{"formula": "monoclinic Li2HgGeS2Te2", "sg": "C2", "xc": "LC-ωPBE", "computed lowest direct bandgap [eV]": 6.578}
{"formula": "trigonal KTlS", "sg": "P3m1", "xc": "r2SCAN", "CBM effective mass [m_0]": 0.30}
{"formula": "tetragonal Mg2YSi2", "sg": "P4/mmm", "case": "-0.8% equibiaxial strain in (001)", "xc": "r2SCAN", "remark": "without LO-TO splitting", "ω_max(Γ) [cm-1]": 487}
{"formula": "γ''-NbNi3", "sg": "I4/mmm", "xc": "LAK", "volume per atom [Å³ per atom]": 13, "measured": "volume = 12.14 Å³/atom (diffraction)"}
{"formula": "monoclinic In6AsPS4", "sg": "C2/m", "xc": "LDA", "mean density of states in a window of roughly ±0.4 eV centred on E_F [states/eV per atom]": 0.281}
{"formula": "trigonal Ga3AlN2P2", "sg": "P3m1", "xc": "r2SCAN", "theoretical density [g/cm^3]": 4.411, "mean NN distance [Å]": 2.063, "a-axis lattice constant [Å]": 3.489, "cell length c [Å]": 11.65, "mean bond length between the P site and its 4 nearest neighbours [Å]": 2.274}
{"formula": "monoclinic ScAsS2", "sg": "C2/c", "xc": "SevenNet-0 (machine-learned potential)", "remark": "doubtful: it relaxed to a cell whose proportions differ from the given one's by over 8%; without LO-TO splitting", "ω_max(Γ) [cm-1]": 303}
{"formula": "tetragonal Ni2PdSn", "sg": "I4/mmm", "case": "at the lattice parameters of Ni2AuSn", "xc": "LDA", "mean density of states in a window of roughly ±0.4 eV centred on E_F [states/eV per atom]": 0.801}
{"formula": "rhombohedral CsKPtH2", "sg": "R3m", "xc": "HSE06", "E_form [eV atom⁻¹]": -0.4}
{"formula": "Sr2MgPbTe4", "sg": "P2/m", "xc": "r²SCAN+rVV10", "remark": "doubtful: it includes the strain energy of another functional's geometry", "E_form [eV atom⁻¹]": -1.3}
{"formula": "Bi2OS2", "sg": "P4/nmm", "case": "+2% biaxial strain in the (001) plane", "xc": "rVV10", "remark": "without LO-TO splitting", "ω_max(Γ) [cm-1]": 431}
{"formula": "NaLiHg2I6", "sg": "Cm", "xc": "r2SCAN", "mean clamped-ion dielectric constant": 4.487, "isotropically averaged refractive index n(λ → ∞)": 2.118}
{"formula": "orthorhombic Mg2NiO3", "sg": "Immm", "case": "uniaxial strain ε = -0.5% along [100]", "xc": "HSE06", "largest Mg–ligand distance in the first coordination shell [Å]": 2.098, "mean transverse strain ε_trans [%]": 0.106}
{"formula": "cubic Ba4TeO3", "sg": "Pm-3m", "xc": "r2SCAN", "volume per atom [Å³ per atom]": 29}
{"formula": "monoclinic SnSi4Ge2C", "sg": "Pm", "case": "-1% equibiaxial strain in (001)", "xc": "r²SCAN+SOC", "mean density of states in a window of roughly ±0.2 eV centred on E_F [states/eV per atom]": 0.110, "energy difference ΔE with respect to the unstrained lattice [meV atom⁻¹]": 2.458, "mean in-plane stress σ_∥ (positive = tensile) [GPa]": -2.013}
{"formula": "reidite-type hafnium(IV) silicate", "case": "+2.4% equibiaxial strain in (110)", "xc": "PBEsol", "energy difference ΔE with respect to the unstrained lattice [meV atom⁻¹]": 14.48, "mean in-plane stress σ_∥ (positive = tensile) [GPa]": 9.710}
{"formula": "monoclinic SrW2O6", "sg": "C2/m", "xc": "HISS+SOC", "remark": "without LO-TO splitting", "ω_max(Γ) [cm-1]": 822}
{"formula": "HfTa2W3", "sg": "P-3m1", "case": "on the lattice of TiTa2W3", "xc": "r²SCAN+SOC", "mean density of states in a window of roughly ±0.2 eV centred on E_F [states/eV per atom]": 0.940}
{"formula": "rhombohedral MnAgF6", "sg": "R-3", "case": "at the lattice parameters of ReAgF6", "xc": "PBEsol", "remark": "doubtful", "mean density of states in a window of roughly ±0.2 eV centred on E_F [states/eV per atom]": 0.849, "max. atomic spin moment m_s [Bohr magnetons]": 2.154}
{"formula": "Ti4ZnC2Sb", "sg": "P-6m2", "case": "on the lattice of Ti4AuC2Sb", "xc": "r2SCAN", "mean NN distance [Å]": 2.319, "mean bond length between the Zn site and its 12 nearest neighbours [Å]": 3.002}
{"formula": "ScGe2NbO8", "sg": "I-4m2", "xc": "PBEsol", "elastic constant C13 [GPa]": 141.8, "elastic constant C33 [GPa]": 447.4, "elastic constant C44 [GPa]": 84.50, "Poisson's ratio (Voigt–Reuss–Hill average)": 0.320, "v_L (polycrystal) [km/s]": 7.922, "aggregate shear-wave velocity V_S [km/s]": 4.080}
{"formula": "tetragonal Hg5Cu", "sg": "P4/mmm", "xc": "HSE06", "volume per atom [Å³ per atom]": 22}
{"formula": "Co4N", "sg": "Pm-3m", "xc": "r²SCAN+rVV10", "magnetic moment [Bohr magnetons per atom]": 1.4}
{"formula": "monoclinic CaPb2SnTe4", "sg": "P2/m", "xc": "PBEsol", "E_form [eV atom⁻¹]": -0.7}
{"formula": "HfTa3CN3", "sg": "Amm2", "xc": "r2SCAN", "theoretical density [g/cm^3]": 14.56, "mean NN distance [Å]": 2.188, "a-axis lattice constant [Å]": 3.147, "b-axis length [Å]": 6.277, "cell length c [Å]": 8.954, "mean bond length between the Ta site and its 6 nearest neighbours [Å]": 2.229}
{"formula": "orthorhombic In3RhGa2", "sg": "Immm", "xc": "PBEsol", "E_form [eV atom⁻¹]": -0.2}
{"formula": "cubic germanium(II) telluride", "xc": "PBEsol+SOC", "volume per atom [Å³ per atom]": 26, "measured": "volume = 26.81 Å³/atom (diffraction)"}
{"formula": "tetragonal MgHf2Rh", "sg": "P4mm", "case": "at p = 6 GPa", "xc": "PBEsol", "remark": "without LO-TO splitting", "ω_max(Γ) [cm-1]": 308}
{"formula": "rhombohedral BaPdCuGa", "sg": "R3m", "xc": "HSE06", "computed energy gap [eV]": 0.0}
{"formula": "Sc2Zn3Al", "sg": "Cm", "xc": "PET-OMAD-S (machine-learned potential)", "remark": "without LO-TO splitting", "ω_max(Γ) [cm-1]": 328}
{"formula": "tetragonal V4C", "sg": "I4_1/amd", "xc": "LAK", "mean density of states in a window of roughly ±0.2 eV centred on E_F [states/eV per atom]": 0.557}
{"formula": "orthorhombic TaMo5", "sg": "Cmmm", "case": "(001) plane strained biaxially by +2%, remaining dimensions unchanged", "xc": "EAM (force field)", "energy difference ΔE with respect to the unstrained lattice [meV atom⁻¹]": 22.09, "mean in-plane stress σ_∥ (positive = tensile) [GPa]": 10.57}